First-principles data

With DFT-r2SCAN, we obtain for cubic MgPdPb in F-43m, cubic a density of 8.43 g cm⁻³, an energy relative to the most stable decomposition products of 77 meV/atom, a cohesive energy (E_coh) of 3.28 eV per atom and an electronic DOS g(E_F) of 0.42 per eV per atom.

With PBEsol with the coupling to phonons, we obtain for Rh3InSnSe2 in R-3m an electronic specific heat coefficient γ of 4.42 mJ/(mol K²).

Calculations on Sr(SCN)2 in Pnnm with DFT-PBEsol (remark: without LO-TO splitting) yield a highest phonon wavenumber at q = 0 (without LO–TO splitting) of 2105 cm-1.

With PBEsol, quasi-harmonic to first order, we obtain for TaTc in Pm-3m a direction-averaged linear CTE at 300 K from PBEsol of 4.9 ppm/°C, a linear thermal expansivity α averaged from 300 K to 1000 K using the PBEsol functional of 5.2 ppm/°C and an average Grüneisen parameter at 300 K (PBEsol) of 1.64.

With rev-vdW-DF2, we obtain for rhombohedral InSiTe3 in R-3, rhombohedral a volume per atom of 31 A^3/atom.

Calculations on TaNbSe2Br2 in Pmn21 with DFT-HSE06 yield a calculated min. direct gap of 1.17 eV.

Calculations on Na2LiBr3 in P-3m1 with DFT-r2SCAN yield a calculated min. direct gap of 5.17 eV.

With DFT-PBEsol, we obtain for LiRuGa2 in P4/mmm an E_form of -0.4 eV per atom.

With DFT-PBEsol, we obtain for orthorhombic YScS3 in Cmcm, orthorhombic a magnetic moment of 0.0 μ_B/atom.

With r²SCAN+rVV10, we obtain for tetragonal LiTlCl4 in I-4, tetragonal a hydrostatic piezoelectric strain constant of 0.0 pC/N, a highest piezoelectric charge constant in shear of 37.1 pC/N and a max. thickness-shear k² of 12.5 %.

Calculations on cubic LiAu3 in Pm-3m, cubic with DFT-r2SCAN yield a volume per atom of 16 A^3/atom. Measurements on it find a volume of 15.68 Å³/atom (diffraction).

Calculations on hexagonal YSc2Te3 in P63/mmc, hexagonal with DFT-r2SCAN yield a density of 5.79 g cm⁻³, a cohesive energy (E_coh) of 4.50 eV per atom and an electronic DOS g(E_F) of 0.629 per eV per atom.

Calculations on tetragonal Na2FeAgAs2 in P-4m2, tetragonal with DFT-r2SCAN yield a volume per atom of 20 A^3/atom.

With DFT-r2SCAN, we obtain for LaMgIn in P-62m a density of 5.36 g cm⁻³, a cohesive energy (E_coh) of 3.22 eV per atom and an electronic DOS g(E_F) of 0.136 per eV per atom.

Calculations on rhombohedral tin selenohypodiphosphate in R-3, rhombohedral with HSE06+D3 yield a calculated band gap E_g of 1.4 eV. As measured, Sn2P2Se6 (Pc) has a band gap of 2.0 eV (77 K).

With DFT-HSE06, we obtain for monoclinic Na2LiF3 in C2/m, monoclinic a calculated min. direct gap of 9.19 eV.

With DFT-r2SCAN, we obtain for TlBa2TeO6 in I4/m a plasma energy (minimum over polarisation directions) of 2.80 eV, a total solar absorptance of a smooth, flat surface of 73 % and a visible light transmittance of a film 200 nm thick of 7 %.

Calculations on monoclinic lead tellurite in P21/c, monoclinic with r²SCAN+rVV10 yield a lowest Γ-point optical vibrational wavenumber of 33 cm-1, a wavenumber of the highest vibrational mode at the Brillouin zone center with TO–LO splitting of 745 cm-1 and a lowest principal value of static ε_r of 17.08.

With r²SCAN, of the electrons alone, at long wavelengths, we obtain for trigonal scandium(III) selenide in P-31m, trigonal a refractive index of 2.988 and a Δn of 0.007.

Calculations on tetragonal LaTcPO in P4/nmm, tetragonal with DFT-PBEsol yield a density of 6.83 g cm⁻³ and an electronic DOS g(E_F) of 0.61 per eV per atom.

Calculations on Zr2AlN in P63/mmc with DFT-r2SCAN yield a volume per atom of 16 A^3/atom.

With DFT-r2SCAN, we obtain for tetragonal YCo2B2 in I4/mmm, tetragonal a density of 6.45 g cm⁻³, a cohesive energy (E_coh) of 5.72 eV per atom and an electronic DOS g(E_F) of 0.30 per eV per atom.

With DFT-HSE06, we obtain for trigonal SnB2O3F2 in P31m, trigonal a calculated band gap E_g of 5.8 eV. As measured, it has a band gap of 5.1 eV (powder, UV-vis reflectance).

Calculations on monoclinic Cd(NH3)2Br2 in C2/m, monoclinic with r²SCAN+D4 yield an E_form of -0.6 eV per atom. When Cd(NH3)2Br2 (phase not stated) is measured, the formation enthalpy is -131.5 kcal/mol (298 K).

Calculations on orthorhombic LiSr2CuN2 in Pmmm, orthorhombic with HSE06 with spin-orbit coupling yield a calculated band gap E_g of 1.2 eV.

Calculations on PrRh2IrB2 in P6222 with r²SCAN+rVV10, from the Fermi surface yield an average plasma frequency of 4.73 eV.

Calculations on RbCu4HgP2 in I4/mmm with DFT-r2SCAN yield a volume per atom of 24 A^3/atom.

With DFT-r2SCAN, we obtain for clinopyroxene NaInGe2O6 a high-frequency dielectric constant ε_∞ of 3.27, a frequency of the lowest-lying optical mode of 84 cm-1, a wavenumber of the highest vibrational mode at the Brillouin zone center with TO–LO splitting of 917 cm-1 and a reciprocal effective permittivity for polarons (1/ε∞ − 1/ε0) of 0.187.

With HSE06 with spin-orbit coupling, we obtain for orthorhombic Sr2CdSbP in Cmc21, orthorhombic a HSE06 direct–fundamental gap difference including SOC of 0.00 eV and a decrease in the HSE06 bandgap on including SOC of 0.06 eV.

Calculations on rhombohedral Ti5Ga2C3 in R-3m, rhombohedral with r²SCAN, from the optical spectrum yield a plasma frequency of the Drude term of 3.58 eV.

Calculations on tetragonal CrTiO5 in P4/n, tetragonal with TASK yield a calculated difference between the minimum direct gap and the fundamental gap with the TASK functional of 0.23 eV.

With the learned potential PET-MAD, at its own relaxed structure and not DFT's, we obtain for tetragonal KMgBiTe in P4/nmm, tetragonal a MLIP-relaxed volume of 34.73 A^3/atom, a formation energy from a machine learning potential at its own optimized geometries of -0.678 eV per atom and an energy relative to competing phases from a machine-learning potential at its own optimized geometries of 204 meV/atom.